How well do first-principles methods describe Pt2Sn3 (P63/mmc)?

Volume: lab: 21.08 Å³/atom (diffraction) | calculated: r2SCAN+rVV10 21.32 Å³/atom; PET-OMat-S (machine-learned potential) 22.35 Å³/atom; SevenNet-0 (machine-learned potential) 22.39 Å³/atom; DFT (r2SCAN) 21.6 Å³/atom; DFT (PBE) 22.33 Å³/atom; PET-OMAD-S (machine-learned potential) 21.3 Å³/atom; MACE-MPA-0 (machine-learned potential) 22.18 Å³/atom; DFT (PBEsol) 21.35 Å³/atom
Lattice constant c: lab: 12.97 Å; 12.961 Å (D5_b) | calculated: DFT (PBEsol) 13 Å; DFT (PBE) 13.2 Å; DFT (r2SCAN) 13.07 Å
Lattice constant a: lab: 4.33 Å; 4.335 Å (D5_b) | calculated: DFT (PBEsol) 4.355 Å; DFT (r2SCAN) 4.369 Å; DFT (PBE) 4.42 Å